PBEsol gives gamma-trigermanium tetranitride (biaxially strained by -1.5% in the (001) plane) (remark: without LO-TO splitting) a highest-frequency Γ mode without LO–TO splitting of 848 cm-1. Measurements on unstrained Ge3N4 (Fd-3m) find a highest zone-centre phonon of 854 cm⁻¹ (polycrystal, Raman). PBE gives Mn5CoSiAs3 (Cmc21) a ΔHf of -0.16 eV atom⁻¹. PBE predicts that tetragonal BaNi2As2 (I4/mmm) (-1% uniaxial strain along [001]) has a volume of 20.4 Å^3/atom. r2SCAN+D3(BJ)-ATM predicts that ordered RuCl1.5Br1.5 (Pm) (biaxially strained by +0.5% in the (001) plane) (remark: doubtful) has a D(E) averaged from about 0.4 eV below to about 0.4 eV above EF of 0.563 states/eV per atom. EAM (force field) predicts that TiTaCo3Al3 (P-4m2) has a GH of 38.09 GPa, a Young's modulus E in the Hill approximation of 105.0 GPa, an elastic constant C11 of 159.7 GPa, an elastic constant C12 of 138.2 GPa, an elastic constant C13 of 134.0 GPa and an elastic constant C33 of 169.2 GPa. PET-OMat-S (machine-learned potential) predicts that ordered Cd0.5Zn0.5O (R3m) ((0001) plane strained biaxially by +2%, remaining dimensions unchanged) (remark: without LO-TO splitting) has a highest-frequency Γ mode without LO–TO splitting of 488 cm-1. PBEsol predicts that LuPt4P2 (P42/mnm) has an incompressibility of 198 GPa. LDA gives Ba3HfO5 (I4/mcm) a GH of 36.73 GPa, a Young's modulus E in the Hill approximation of 94.97 GPa, an elastic constant C11 of 122.6 GPa, an elastic constant C12 of 34.78 GPa and an elastic constant C13 of 60.82 GPa. SevenNet-0 (machine-learned potential) predicts that GaAlP2 (Cm) has a volume of 20.9 Å^3/atom. PBE predicts that a two-dimensional crystal of ordered W0.5Mo0.5O3 (both in-plane lattice constants changed by +1.5%) (remark: doubtful) has an electron affinity of 7.17 eV. LDA gives a sheet of SnGeBi4Te8 (+2% uniaxial strain in its plane, at right angles to a shortest lattice vector) (remark: doubtful: the k-points may have missed a band edge, or a crossing of bands) a valence band maximum below the vacuum level of 5.38 eV. SevenNet-0 (machine-learned potential) gives Mo3NbS4Se4 (P3m1) (remark: doubtful: it includes the strain energy of another functional's geometry) a ΔHf of -0.82 eV atom⁻¹. PBEsol gives ordered Sc0.8In0.2N (C2/m) an incompressibility of 205 GPa. GFN1-xTB (tight binding) predicts that Ga3Al3P5As (Pmm2) has an incompressibility of 60 GPa. MACE-MPA-0 (machine-learned potential) predicts that CoAgCu (P3m1) (remark: not the ground state) has an incompressibility of 123 GPa. LDA gives Ti3CoPd2Ge3 (Amm2) (remark: doubtful: it includes the strain energy of another functional's geometry) a ΔHf of -0.70 eV atom⁻¹. SevenNet-l3i5 (machine-learned potential) gives TiGe2O6 (C2) a volume of 16.4 Å^3/atom. LAK gives Co3Si2 (P-6m2) (on the lattice of Ru3Si2) a D(E) averaged from about 0.2 eV below to about 0.2 eV above EF of 0.994 states/eV per atom, a spin polarization near EF of -68.74 % and a maximum local spin moment of 1.938 μB. LAK predicts that InNb2AsS4 (P-3m1) (remark: doubtful) has a D(E) averaged from about 0.2 eV below to about 0.2 eV above EF of 0.350 states/eV per atom. LAK gives CdMn5Se6 (C2/m) (remark: not the ground state) a net magnetization of 2.08 μB per atom. PBE gives B2 LuAu (Pm-3m) a ΔHf of -0.87 eV atom⁻¹. PBE+D3(BJ) predicts that vanadium(IV) selenide (VSe2) (P-3m1) (constrained to the HfSe2 lattice) has a net magnetization of 0.36 μB per atom. optB88-vdW gives NaNbO2 (P63/mmc) a volume of 11.1 Å^3/atom. Experimentally, it has a volume of 11.01 Å³/atom (diffraction). PBEsol gives InAlAsBi (Pmm2) a unit-cell parameter a of 4.342 Å, a cell length b of 4.413 Å, a c lattice constant of 6.223 Å, a D_calc of 5.929 g/cc, an average nearest-neighbour interatomic distance of 2.611 Å and a shortest As–X distance (X in the first shell) of 2.530 Å.